DFT results

* orthorhombic silicon(IV) sulfide (Ibam, no. 72), uniaxial strain ε = -0.5% along [100]: rev-vdW-DF2 volume per atom 24.0 Å^3/atom; vs lab value: unstrained SiS2 (Ibam): volume 24.65 Å³/atom (diffraction)
* MgSnPbAs₂ (Cm, no. 8): MACE-MPA-0 (machine-learned potential) volume per atom 25.9 Å^3/atom
* Ir₂ZnAl (P4/mmm, no. 123): PET-OMat-S (machine-learned potential) volume per atom 13.8 Å^3/atom
* Na2Al2OSe3 (C2): HSE06 volume per atom 22.2 Å^3/atom
* TiAgB (Cmcm, no. 63), +2.4% equibiaxial strain in (100): PBEsol volume per atom 12.6 Å^3/atom
* ScGe₂GaSe₅ (P3m1, no. 156): rev-vdW-DF2 volume per atom 23.1 Å^3/atom
* ZnTlAlSe₃Te (P1, no. 1), -1.5% equibiaxial strain in (001): r²SCAN volume per atom 27.5 Å^3/atom
* Al₂SSe₂ (Cc, no. 9): PBEsol volume per atom 23.6 Å^3/atom
* ordered In₀.₅Ga₀.₅P₀.₅Sb₀.₂₅As₀.₂₅ (P2, no. 3): PET-OMAD-S (machine-learned potential) volume per atom 25.4 Å^3/atom
* NaPtPS₄ (I4/mcm, no. 140): MACE-MPA-0+D3(BJ) (machine-learned potential) volume per atom 22.3 Å^3/atom
* ordered Sn₀.₁₂₅Si₀.₈₇₅ (Pmm2, no. 25): PBEsol volume per atom 21.5 Å^3/atom
* InN (P-6m2): PBEsol volume per atom 13.0 Å^3/atom; vs lab value: InN (P63mc): volume 15.39 Å³/atom (diffraction)
* ordered Zn₀.₂₅Cd₀.₅Hg₀.₂₅Se (Pmm2, no. 25): PET-OMAD-S+D3(BJ) (machine-learned potential) volume per atom 25.9 Å^3/atom
* CsLiZrBr₄Cl₂ (C2, no. 5): rev-vdW-DF2 volume per atom 35.4 Å^3/atom
* BaSrLaRuO₆ (R3, no. 146): MACE-MPA-0 (machine-learned potential) (remark: not the ground state) volume per atom 15.7 Å^3/atom
* BaMg₂N₂ (P3̄m1, no. 164), external pressure of 12 GPa: PET-OMat-S+D3(BJ) (machine-learned potential) volume per atom 14.1 Å^3/atom